Calculated properties

Nb$_{2}$TiSiC$_{4}$ in P3m1, No. 156 (+3% shear strain between [1-100] and [0001]) was studied in LAK, where its average DOS within approximately ±0.2 eV of the Fermi level equals 0.425 states/eV per atom.
PdAuNiSn$_{2}$ in P3m1, No. 156 was studied in SevenNet-0 (machine-learned potential), where its ΔE$_{f}$ equals -0.3 eV per atom.
LiNbO3-type magnesium metasilicate (at 6 GPa) was studied in revTPSS, where its mean atomic volume equals 8 Å³/atom. Experiment gives MgSiO3 (Pbca) at ambient pressure a volume of 10.41 Å³/atom (diffraction).
Within r²SCAN, Zr5NbN6 in P-6m2 is found to have an average DOS within approximately ±0.4 eV of the Fermi level of 0.288 states/eV per atom.
HfIrCo$_{4}$ in F$\bar{4}$3m, No. 216 was studied in GGA-PBEsol, where its mean atomic volume equals 12 Å³/atom.
Within MS-PBEl, Cs$_{3}$AgAuI in I4/mmm, No. 139 is found to have a reciprocal of the direction-averaged inverse hole effective mass of 0.456 mₑ and a mixing energy relative to Cs$_{3}$Au$_{2}$I and Cs$_{3}$Ag$_{2}$I in the P4/mmm structure of 2.828 meV per atom.
LaInSe$_{2}$ in R3m, No. 160 was studied in GGA-PBEsol, where its reciprocal of the direction-averaged inverse hole effective mass equals 0.289 mₑ, its G$_{VRH}$ equals 14.17 GPa, its Hill-averaged Young's modulus equals 37.62 GPa, its elastic stiffness c11 equals 57.75 GPa and its elastic stiffness c12 equals 28.13 GPa.
Within GGA-PBEsol, Cs$_{3}$TaO$_{2}$S$_{2}$ in Imm2, No. 44 (on the lattice of Cs3VO2S2) is found to have an average nearest-neighbor distance ⟨d$_{NN}$⟩ of 2.411 angstrom and a mean distance between the tantalum site and the 2 closest atoms of 1.811 angstrom.
rock salt hafnium nitride in Fm$\bar{3}$m, No. 225 (+1.8% shear strain between [001] and [110]) was studied in r²SCAN, where its lowest Γ-point phonon frequency excluding acoustic modes (imaginary reported as negative) equals 491.6 cm⁻¹.
MgZn$_{2}$S$_{2}$Te in Imm2, No. 44 (-0.8% uniaxial strain along [100]) was studied in DD-r2SCANH, where its theoretical electronic band gap equals 2.5 eV.
BaScGeF in P4/nmm was studied in revTPSS, where its theoretical E$_{g}$ (direct) equals 0.708 eV.
GaAl$_{2}$N$_{3}$ in P$\bar{3}$m1, No. 164 (+3.6% shear strain between [0001] and [1-100]) was studied in r²SCAN, where its theoretical E$_{g}$ (direct) equals 4.523 eV. In experiments on GaAl2N3 (alloy, P63mc), the band gap is 4.87 eV (film, optical transmittance and reflectance).
Within GGA-PBEsol, TiTa$_{2}$Nb$_{3}$ in P4/mmm, No. 123 is found to have a lowest Γ-point phonon frequency excluding acoustic modes (imaginary reported as negative) of 52.53 cm⁻¹.
Within GGA-PBEsol, Mg$_{6}$ZnO$_{7}$ in Immm, No. 71 (remark: doubtful) is found to have a reciprocal of the direction-averaged inverse hole effective mass of 2.214 mₑ.
V4SiTe8 in F-43m was studied in GGA-PBEsol, where its lowest Γ-point phonon frequency excluding acoustic modes (imaginary reported as negative) equals 69.56 cm⁻¹.
Within HSE, In$_{2}$Al$_{2}$NAs$_{3}$ in P3m1, No. 156 is found to have a theoretical electronic band gap of 0.0 eV.
Al$_{4}$HfTiO$_{10}$ in Amm2, No. 38 was studied in GGA-PBEsol, where its v$_{t}$ (polycrystal) equals 4.355 km/s and its Debye temperature from elastic constants equals 658.5 K.
Within r²SCAN, L12-ordered Fe$_{3}$Pt (-1.5% biaxial strain in the (111) plane) is found to have a mean atomic volume of 13 Å³/atom. Measurements on unstrained Fe3Pt (Pm-3m) find a volume of 14.49 Å³/atom (diffraction).
Within HSE, TiS in P63/mmc (+4.5% shear strain between [11-20] and [1-100]) is found to have a lowest Γ-point phonon frequency excluding acoustic modes (imaginary reported as negative) of 251.7 cm⁻¹.
Within GGA-PBEsol, LaYPt$_{2}$ in Amm2, No. 38 is found to have a mean atomic volume of 23 Å³/atom.
Within LDA, Ca$_{2}$Rh$_{3}$As in R$\bar{3}$m, No. 166 is found to have an average DOS within approximately ±0.2 eV of the Fermi level of 0.539 states/eV per atom.
smithsonite (ZnCO3) in R-3c (at 6 GPa) was studied in DD-RSH-CAM, where its theoretical electronic band gap equals 8.5 eV.
Within LDA, Sc$_{3}$InAlN$_{5}$ in I4mm, No. 107 is found to have a ΔE$_{f}$ of -1.7 eV per atom.
NaFeO3 in R-3 was studied in r²SCAN, where its ΔE$_{f}$ equals -1.5 eV per atom.